{"formula": "AuSbAsI", "sg": "P3m1", "case": "external pressure of 2 GPa", "xc": "DFT (PBE)", "calculated VBM–CBM gap [eV]": 0.00}
{"formula": "CsCl-type cesium iodide", "sg": "Pm3̄m", "xc": "GW (G₀W₀@PBE)", "calculated VBM–CBM gap [eV]": 5.49, "lab value": "band gap = 6.2 eV"}
{"formula": "Si₃Ge₃N₈", "sg": "Pm", "case": "biaxially strained by -0.5% in the (001) plane", "xc": "DFT-LDA", "calculated VBM–CBM gap [eV]": 3.29}
{"formula": "In₅P₃As₂", "sg": "R3m", "xc": "r²SCAN0+D4", "calculated VBM–CBM gap [eV]": 1.49, "lab value": "In5P3As2 (alloy, F-43m): band gap = 0.93 eV (film, 4 K, photoluminescence)"}
{"formula": "InGaAl2N4", "sg": "I-4", "case": "at 10 GPa", "xc": "HSE06@PBE", "calculated VBM–CBM gap [eV]": 3.65}
{"formula": "Ge₄S₂SeTe", "sg": "Pm", "case": "biaxially strained by +2% in the (001) plane", "xc": "PBE0@PBE", "calculated VBM–CBM gap [eV]": 1.88}
{"formula": "SrCaF₄", "sg": "P4/mmm", "xc": "GW (G₀W₀@PBE)", "calculated VBM–CBM gap [eV]": 10.03}
{"formula": "InGaY₂N₄", "sg": "P4̄2m", "xc": "GW (G₀W₀@PBE)", "calculated VBM–CBM gap [eV]": 1.02}
{"formula": "CoNiGeSi", "sg": "Pmc2₁", "case": "-4.5% [100] uniaxial strain, lateral dimensions fixed", "xc": "DFT-LDA", "calculated VBM–CBM gap [eV]": 0.00}
{"formula": "HfO2", "sg": "P42/nmc", "xc": "GW (G₀W₀@PBE)", "calculated VBM–CBM gap [eV]": 6.17, "lab value": "HfO2 (phase not stated): band gap = 5.78 eV"}
{"formula": "gallium(II) sulfide (GaS)", "sg": "P6̄m2", "case": "at the lattice parameters of GaSe", "xc": "HSE06@PBE", "calculated VBM–CBM gap [eV]": 1.58, "lab value": "unstrained GaS (P63/mmc): band gap = 2.5 eV"}
{"formula": "SrGaGeH", "sg": "P3m1", "case": "+2% biaxial strain in the (10-10) plane", "xc": "GW (G₀W₀@LDA)", "remark": "doubtful: the step to a band edge, which was taken from another method's bands, may not hold here", "calculated VBM–CBM gap [eV]": 0.46}
{"formula": "Bi₂Pd", "sg": "I4/mmm", "case": "biaxially strained by +1.2% in the (001) plane", "xc": "DFT (PBEsol)", "calculated VBM–CBM gap [eV]": 0.00, "lab value": "unstrained Bi2Pd (I4/mmm): band gap = 0 eV (a metal, no gap)"}
{"formula": "CoAg", "sg": "P6̄m2", "case": "at the lattice parameters of CoCu", "xc": "DFT (PBEsol)", "calculated VBM–CBM gap [eV]": 0.00}
{"formula": "WMoS2Se2", "sg": "P-6m2", "case": "-3% biaxial strain in the (0001) plane", "xc": "HSE06@PBE", "calculated VBM–CBM gap [eV]": 1.22, "lab value": "WMoS2Se2 (alloy, P63/mmc): optical gap = 1.74 eV (nanostructure, UV-Vis absorbance)"}
{"formula": "In₂Al₃BN₆", "sg": "P3m1", "xc": "optB88-vdW", "calculated VBM–CBM gap [eV]": 0.24}
{"formula": "Ge₄Si₅C₃", "sg": "P3m1", "xc": "PBE+D3(BJ)", "calculated VBM–CBM gap [eV]": 0.00}
{"formula": "InGaP₂", "sg": "P3m1", "case": "at the lattice parameters of InGaAs₂", "xc": "HSEsol", "calculated VBM–CBM gap [eV]": 0.54, "lab value": "unstrained InGaP2 (phase not stated): band gap = 1.86 eV (lattice-matched to GaAs; varies with ordering)"}
{"formula": "SnCaHf2O6", "sg": "Amm2", "xc": "PBE0@PBE", "calculated VBM–CBM gap [eV]": 5.10}
{"formula": "fluorite-type lutetium dihydride", "xc": "PBEsol+D3(BJ)", "calculated VBM–CBM gap [eV]": 0.00, "lab value": "band gap = 0 eV (cubic fluorite, metallic, no gap)"}
{"formula": "LaCuHf₂O₆", "sg": "P4/mmm", "xc": "revPBE", "calculated VBM–CBM gap [eV]": 0.87}
{"formula": "GeSn₂N₄", "sg": "P2₁/m", "xc": "hybrid DFT (HSE06)", "calculated VBM–CBM gap [eV]": 1.87}
{"formula": "SnGeSe₂", "case": "sheet, in-plane εxx = εyy = +1.2%", "xc": "HSEsol", "calculated VBM–CBM gap [eV]": 1.41}
{"formula": "potassium lutetium sulfide (KLuS₂)", "sg": "R3̄m", "xc": "HSE06@PBE", "calculated VBM–CBM gap [eV]": 3.38, "lab value": "optical gap = 4.03 eV (at room temperature, by photoluminescence excitation, on Eu-doped single-crystalline platelets)"}
{"formula": "Zr₅TiN₆", "sg": "Pmmm", "xc": "rSCAN", "calculated VBM–CBM gap [eV]": 0.00}
{"formula": "BaCaTi₂O₆", "sg": "Imm2", "case": "+2% (001) biaxial strain, out-of-plane dimension fixed", "xc": "DFT (PBEsol)", "calculated VBM–CBM gap [eV]": 2.28}
{"formula": "Nb₂MoReSeS₇", "case": "sheet", "xc": "DFT (PBE)", "calculated VBM–CBM gap [eV]": 0.00}
{"formula": "LiLu₄AlSe₈", "sg": "F4̄3m", "xc": "HSE06@PBE", "calculated VBM–CBM gap [eV]": 1.46}
{"formula": "CuSn4", "sg": "Ccce", "case": "-1% biaxial strain in the (001) plane", "xc": "DFT (PBE)", "calculated VBM–CBM gap [eV]": 0.00}
{"formula": "Ga₆P₃AsSb₂", "sg": "Pm", "xc": "revPBE", "remark": "doubtful: so small a gap may close between the k-points", "calculated VBM–CBM gap [eV]": 0.07}
{"formula": "Ti₃Sn", "sg": "Pm3̄m", "xc": "DFT (PBEsol)", "calculated VBM–CBM gap [eV]": 0.00}
{"formula": "InCl", "sg": "Cmcm", "case": "-2.4% uniaxial strain along [010]", "xc": "HSE06@PBE", "calculated VBM–CBM gap [eV]": 1.16}